Computed values

rhombohedral germanium telluride, -1.5% (0001) biaxial strain
functional: HSE06@PBE
calculated band gap: 0.44 eV
measured: unstrained GeTe (distorted rock salt, R3m): band gap = 0.6 eV

trigonal InGaAlSb3 in P3m1, no. 156
functional: DFT-r2SCAN
remark: without LO-TO splitting
highest zone-center phonon: 317 cm-1

hexagonal manganese selenide in P6_3/mmc, no. 194, +1.5% (10-10) biaxial strain
functional: MACE-MPA-0 (machine-learned potential)
remark: without LO-TO splitting
highest zone-center phonon: 176 cm-1

monoclinic NbWTi2O8 in Cm, no. 8, +0.5% (001) biaxial strain
functional: DFT-r2SCAN
lattice constant a: 12.58 Å
lattice constant b: 3.868 Å
lattice constant c: 6.585 Å
density: 5.542 g/cm³
mean distance to the nearest neighbour: 1.895 Å
shortest distance from Ti to its first shell of neighbours: 1.739 Å

tetragonal barium titanate
functional: PW91
energy relative to the Pm-3m structure: -7.91 meV/atom

rhombohedral zinc metastannate in R3c, no. 161, -1.2% (0001) biaxial strain
functional: DFT-PBE
hole mass (harmonic mean over directions): 1.999 m_e
energy relative to the unstrained cell: 3.681 meV/atom
mean in-plane stress, positive in tension: -3.980 GPa

hexagonal ordered ScGa0.5Al0.5O3 in P-6m2, no. 187
functional: MACE-MPA-0 (machine-learned potential)
lowest optical phonon at the zone centre (negative if imaginary): 119.2 cm⁻¹

LaFeNi4 in P-6m2, +2.4% biaxial strain in the (11-20) plane
functional: DFT-PBEsol
density of states within about 0.2 eV of the Fermi level: 1.039 states/eV per atom
spin polarisation near the Fermi level: -60.26 %
largest spin moment on one atom: 2.549 μB
energy relative to the unstrained cell: 11.71 meV/atom
mean in-plane stress, positive in tension: 5.538 GPa
measured: unstrained LaFeNi4 (alloy, P6/mmm): ordered moment = 2.11 μB (for Fe, 20 K, neutron powder diffraction)

monoclinic TlTi5S8 in C2/m, no. 12, +2.4% (001) biaxial strain
functional: optB88-vdW
density of states within about 0.4 eV of the Fermi level: 0.685 states/eV per atom

ordered GeS0.5Se0.5, isolated sheet
functional: DFT-PBEsol
remark: without LO-TO splitting
highest zone-center phonon: 312 cm-1

HgGaSe2 in I-42m
functional: HSE06@PBE
calculated band gap: 0.57 eV

orthorhombic LiLaPbP2 in Pmmm, no. 47
functional: PET-OMat-S (machine-learned potential)
bulk modulus: 57 GPa

PbSe in Cmcm
functional: rev-vdW-DF2
formation energy: -0.53 eV/atom
measured: PbSe (Fm-3m): formation enthalpy = -24.6 kcal/mol (298 K)

monoclinic TlMnPO4 in P2_1/c, no. 14
functional: PBE+U
magnetic moment: 0.00 μB/atom

C15 NbCr2 in Fd-3m, no. 227, +2.4% (001) biaxial strain
functional: DFT-PBEsol
volume: 13.7 Å³/atom
measured: unstrained NbCr2 (Fd-3m): volume = 14.13 Å³/atom (diffraction)

Pb2ZrRuO6 in R3m, at 8 GPa
functional: DFT-r2SCAN
remark: doubtful
shortest distance from Pb to another atom: 2.623 Å

NbMo2ReS8 in P-6m2, -1.6% biaxial strain in the (0001) plane
functional: PBE+D3(BJ)
strain normal to the (0001) plane: 0.569 %

trigonal MnNiP2 in P-3m1, no. 164
functional: DFT-PBE
density: 5.742 g/cm³
mean distance to the nearest neighbour: 2.322 Å
lattice constant a: 3.338 Å
lattice constant c: 5.262 Å
mean distance from the P site to its 6 nearest neighbours: 2.334 Å

trigonal MnCd2ZnO4 in P3m1, no. 156
functional: PW91
density of states within about 0.2 eV of the Fermi level: 0.087 states/eV per atom
spin polarisation near the Fermi level: 57.67 %
largest spin moment on one atom: 4.152 μB

GeSe, sheet, +1.5% biaxial strain in its plane
functional: DFT-PBEsol
lowest optical phonon at the zone centre (negative if imaginary): 70.77 cm⁻¹

tetragonal Th2Au in I4/mcm, no. 140
functional: MACE-MPA-0 (machine-learned potential)
lowest optical phonon at the zone centre (negative if imaginary): 49.23 cm⁻¹

hexagonal MnIr3 in P6_3/mmc, no. 194
functional: DFT-PBE
remark: not the ground state
magnetic moment: 0.42 μB/atom

tetragonal VIr, +0.75% (001) biaxial strain
functional: DFT-PBE
volume: 14.0 Å³/atom
measured: unstrained VIr (P4/mmm): volume = 13.79 Å³/atom (diffraction)

hexagonal Mn2Zn2Ga2O7 in P6_3/mmc, no. 194
functional: PBE+U
volume: 12.2 Å³/atom